DFT results

Er3O4I in P4/mmm; HSE06 (remark: 4f levels left out); theoretical minimum direct band gap 2.81 eV; theoretical band gap with SOC 2.83 eV
BeInAl2AsSe4 in P1; r2SCAN; mean atomic volume 24.1 A^3/atom
Sc2TiTa2Si4 in Pnma; r2SCAN; E_f -0.82 eV per atom
NaOH·H2O in Pca2_1; r2SCAN+rVV10; crystal density 1.87 g cm⁻³; cohesive energy per atom 3.59 eV per atom; vs experiment: NaOH(H2O)1 (orthorhombic, Pbca): density = 1.72 g/cm³
CsBaCa2SiAs in P4/nmm; r2SCAN; crystal density 3.54 g cm⁻³; energy relative to the most stable decomposition products 30 meV per atom; cohesive energy per atom 3.20 eV per atom
Bi2S3 in R-3m; HSE06; theoretical minimum direct band gap 1.28 eV; vs experiment: Bi2S3 (Pnma): smallest direct gap = 1.7 eV (electrodeposited film)
MgHg4SeS4 in I-4; r2SCAN+rVV10; B0 59 GPa
K3Er2IrS6 in C2/m; r2SCAN; rigidity modulus 28 GPa; Young's modulus (Y) 71 GPa
ZnAu2SiS4 (1 1 2) in P-42c; r2SCAN+rVV10; γ_surf 0.40 J/m2
Ba2HfO4 in I4/mmm, interstitial H; the study of a defect (r2SCAN, against HSE06's band edges); mid-gap defect formation energy in the most favourable chemical-potential limit 0.82 eV
Cs2PrTe2I in P-3m1; r2SCAN+rVV10; me* 0.70 m₀
Lu2ZnSe4 in Fd-3m, (210) surface; r2SCAN; γ_surf 0.71 J/m2
Ca2Al2Sn2O9 in Pbcn; HSE06; mean atomic volume 12.3 A^3/atom; vs experiment: volume = 12.25 Å³/atom (293 K, diffraction)
Y6CdTcSi8O28 in P1; HSE06; theoretical energy gap 3.72 eV
Ni29Al5P5 in P4mm; r2SCAN; E_f -0.44 eV per atom
SrCaCu4 in Imm2; r2SCAN; rigidity modulus 26 GPa; Young's modulus (Y) 67 GPa